- Mg5Zn (P-6m2): r²SCAN heat of formation 0.01 eV/atom
- dimanganese nitride (Mn2N) (P6_3/mmc, hexagonal): LDA mean density of states in a window of roughly ±0.2 eV centred on E_F 0.833 states/eV per atom
- NbOClBr2 (C2, monoclinic): HSE06+D3(BJ) atomic volume 24.5 Å^3/atom
- GdZn2Al2 (I4/mmm): WC net magnetization 1.41 μ_B/atom
- SnGdS (P4/nmm, tetragonal): HSE06 (remark: without LO-TO splitting) top zone-centre optical mode 338 cm⁻¹
- GaVZr (I4/mmm, tetragonal): r2SCAN+SOC mean density of states in a window of roughly ±0.2 eV centred on E_F 0.915 states/eV per atom
- Ba2SiS2Se2 (P21/m): PET-OMat-S (machine-learned potential) K_0 27 GPa
- Rh3ScB2 (P6/mmm, hexagonal): r²SCAN lattice parameter a 5.344 angstrom, unit-cell parameter c 3.044 angstrom, crystal density 8.277 g/cm3, average distance from each atom to its closest neighbor 2.313 angstrom, minimum first-shell distance around Rh 2.167 angstrom, longest Rh–X distance (X = first-shell neighbor) 2.167 angstrom
- Rb2TeBr4 (I4/mmm, tetragonal), on the lattice of Rb2SeBr4: PBEsol minimum optical phonon frequency ω_min at the Γ point (imaginary modes negative) 22.12 cm⁻¹
- CuBO2 (I-42d, tetragonal): PBEsol (remark: without LO-TO splitting) top zone-centre optical mode 916 cm⁻¹
- CsIrS2 (P-3m1): PET-MAD-S 1.6 (machine-learned potential) atomic volume 22.7 Å^3/atom
- ZnPd6W (P4/mmm, tetragonal): LDA (remark: doubtful: it includes the strain energy of another functional's geometry) heat of formation -0.25 eV/atom
- NbLi3S3Te (R3m, rhombohedral), +2% biaxial strain in the (0001) plane: r²SCAN (remark: doubtful: two programs disagree under PBEsol) Δn (n_e − n_o) 0.092
- AlGaInN3 (Cm, monoclinic): DD-RSH-CAM calculated band gap 2.73 eV
- Cu2CaSi2 (Fmmm, orthorhombic): PET-OMAD-S (machine-learned potential) Voigt–Reuss–Hill shear modulus 61.80 GPa, Hill Young's modulus E_H 152.6 GPa, Γ-point frequency of the computational cell's topmost phonon branch 434.0 cm⁻¹, Poisson's ratio from the Hill-averaged bulk and shear moduli 0.235, polycrystalline longitudinal sound velocity 6.144 km/s, polycrystalline transverse sound velocity 3.618 km/s
- InIrZrMg (F-43m, cubic), -1.5% biaxial strain in the (001) plane: PBEsol elastic strain energy 2.555 meV per atom, average in-plane stress (tensile positive) -1.444 GPa
- Mn2SrP2 (P-3m1, trigonal), on the lattice of CaMn2P2: HSE06 (remark: doubtful: it relaxed to a cell whose proportions differ from the given one's by over 8%) minimum optical phonon frequency ω_min at the Γ point (imaginary modes negative) 128.6 cm⁻¹
- CdBa3O4 (Cmmm, orthorhombic): SOGGA conduction-band effective mass 0.31 m₀
- InV2 (I4/mmm, tetragonal), -1% biaxial strain in the (001) plane: r²SCAN lattice parameter a 3.153 angstrom, unit-cell parameter c 9.471 angstrom, crystal density 7.644 g/cm3, average distance from each atom to its closest neighbor 2.612 angstrom, minimum first-shell distance around In 2.884 angstrom, longest In–X distance (X = first-shell neighbor) 3.153 angstrom
- TaTiK2O6 (Fm-3m, cubic): MS2 atomic volume 12.5 Å^3/atom
- delta-SnAu, +1.2% biaxial strain in the (0001) plane: vdW-DF atomic volume 26.6 Å^3/atom; vs observed: unstrained SnAu (P63/mmc): volume 22.35 Å³/atom (diffraction)
- Pt3W (P4/mmm, tetragonal): HSE06 mean density of states in a window of roughly ±0.2 eV centred on E_F 0.484 states/eV per atom, mean Fermi velocity ⟨v_F⟩ 7.348 10⁵ m/s
- SnZr2Se6 (P-3m1, trigonal): r2SCAN+D3(BJ) (remark: without LO-TO splitting) top zone-centre optical mode 264 cm⁻¹
- BiAlCd2O6 (R3, rhombohedral): M11-L harmonic average of the effective mass of holes over crystal directions 2.338 m₀
- silicon monophosphide (SiP) (R-3m, rhombohedral), at 3 GPa: SevenNet-l3i5+D3(BJ) (machine-learned potential) atomic volume 19.1 Å^3/atom; vs observed: SiP (Cmc21) at ambient pressure: volume 20.64 Å³/atom (293 K, diffraction)
- gadolinium disilicate (Gd2Si2O7) (C2/m, monoclinic), +1.5% biaxial strain in the (100) plane, other dimensions held: r²SCAN calculated band gap 4.74 eV
- Rb2AuCl (R-3m): SG4 heat of formation -0.91 eV/atom
- AgPd2S3 (P-3m1, trigonal): MACE-MPA-0 (machine-learned potential) atomic volume 19.1 Å^3/atom
- Li4HCl2Br (P2/m): PET-OMAD-S+D3(BJ) (machine-learned potential) Voigt–Reuss–Hill shear modulus 24.57 GPa, Hill Young's modulus E_H 59.60 GPa, Poisson's ratio from the Hill-averaged bulk and shear moduli 0.213, polycrystalline longitudinal sound velocity 5.235 km/s, polycrystalline transverse sound velocity 3.162 km/s, Debye temperature from elastic constants 420.4 K
- B4PAsSb2 (Pmm2), at 3 GPa: r2SCAN+D4 calculated band gap 0.30 eV
- PbSrCl4 (P4/mmm, tetragonal): r²SCAN (remark: doubtful: two programs disagree under PBEsol) Δn (n_e − n_o) -0.032
- Sn3S4Se2 (C2/m, monoclinic), -1.5% uniaxial strain along [010]: r2SCAN+D3(BJ) longest Se–X distance (X = first-shell neighbor) 2.705 angstrom, average lateral strain 0.419 %